First-principles data

1. WRuNi2 (P4/mmm): DFT (r2SCAN) volume 12.5 Å³ per atom
2. Sc<sub>4</sub>SbTe<sub>2</sub>S<sub>2</sub> (C2/m): DFT (r2SCAN) volume 24.4 Å³ per atom
3. RbSr2TaO5 (Immm): DFT (PBEsol) volume 15.8 Å³ per atom
4. Au<sub>2</sub>RbCsO<sub>2</sub> (Immm): B3LYP volume 27.7 Å³ per atom
5. TaNi2Te2 (Pnma): r²SCAN+D3(BJ) volume 19.6 Å³ per atom; vs experiment: volume 19.68 Å³/atom (diffraction)
6. Ti<sub>6</sub>CO<sub>2</sub> (Pnnm): DFT (r2SCAN) volume 12.4 Å³ per atom
7. Sn3O4 (P21/c): PET-OMAD-S+D3(BJ) (machine-learned potential) volume 15.3 Å³ per atom
8. FeTaAs (P-62m): DFT (PBEsol) volume 13.6 Å³ per atom